At the r2SCAN+D3(BJ)-ATM+SOC level, Ti2GeSi3 (P4/nmm) shows a cell volume per atom of 14.4 Å³ per atom. At the vdW-DF3-opt1 level, ZnMg2BeSeTe3 (Amm2) shows an electron effective mass m* of 0.16 m0. According to hybrid DFT (HSE06), Al2In2PAs3 (P3m1) has a calculated energy band gap of 1.56 eV. According to DFT (LDA), BiLi2Cs (Pmmn) (remark: doubtful) has a mh* (harmonic average over directions) of 0.210 m0. At the SevenNet-l3i5 (machine-learned potential) level, InB4N5 (I-4m2) shows a cell volume per atom of 7.5 Å³ per atom. At the DFT (LDA) level, Ca4AsSe2Cl (I4/mmm) shows an arithmetic mean of the Voigt and Reuss shear moduli of 34.87 GPa, a polycrystalline Young's modulus (Hill) of 85.08 GPa, an elastic stiffness coefficient c11 of 126.0 GPa, an elastic stiffness coefficient c12 of 17.98 GPa, an elastic stiffness coefficient c13 of 18.35 GPa and an elastic stiffness coefficient c33 of 97.39 GPa. According to DFT (r2SCAN), nickel germanide (I41/amd) has a DOS within ~0.2 eV of EF of 0.681 states/eV per atom, an average band velocity magnitude at EF of 3.999 10⁵ m/s, a directionally averaged bare plasma frequency of 5.718 eV, a Drude ħω_p (ab-plane component) of 6.097 eV, a Drude plasma frequency for light polarized along c of 4.871 eV and a direction-averaged ρλ of 7.819 10⁻¹⁶ Ω m². At the PET-OMAD-S (machine-learned potential) level, CaO (P63/mmc) shows a cell volume per atom of 16.1 Å³ per atom. Measurements on CaO (Fm-3m) find a volume of 13.94 Å³/atom (298 K, diffraction). At the LAK level, Ge6SiO8 (F-43m) shows an optical absorption threshold at 10 per micron of 3.785 eV, a spectral reflectance at 589 nm of 13.40 %, a refractive index n (λ = 589 nm) of 2.155, a k at 589 nm of 0.000, a refractive index n (λ = 193 nm) of 2.013 and a k at 193 nm of 1.076. At the SevenNet-l3i5 (machine-learned potential) level, VCdInBr6 (P312) shows an arithmetic mean of the Voigt and Reuss shear moduli of 7.00 GPa, a polycrystalline Young's modulus (Hill) of 18.32 GPa, an elastic stiffness coefficient c11 of 33.25 GPa, an elastic stiffness coefficient c12 of 16.38 GPa, an elastic stiffness coefficient c13 of 9.12 GPa and an elastic stiffness coefficient c33 of 18.01 GPa. According to DFT (PBEsol), KRbS5 (Cm) (at 4.5 gigapascals) (remark: without LO-TO splitting) has a highest phonon wavenumber at q = 0 (without LO–TO splitting) of 476 cm-1. According to optB88-vdW, Rh3Y2Si (R-3m) has a cell volume per atom of 17.5 Å³ per atom. According to PET-MAD-S 1.6 (machine-learned potential), InZnPdBa (R3m) has a lowest zone-center optical phonon frequency (negative if imaginary) of 67.03 cm-1. According to rSCAN, Li7O2Cl3 (I4/mmm) (at 1.5 gigapascals) has a cell volume per atom of 12.0 Å³ per atom. At the PET-OMat-S (machine-learned potential) level, Al5N2As3 (R3m) shows a formation energy per atom of -0.45 eV per atom. At the PET-OMAD-S (machine-learned potential) level, Mg4VPAs6 (Cm) shows a lowest zone-center optical phonon frequency (negative if imaginary) of 15.32 cm-1.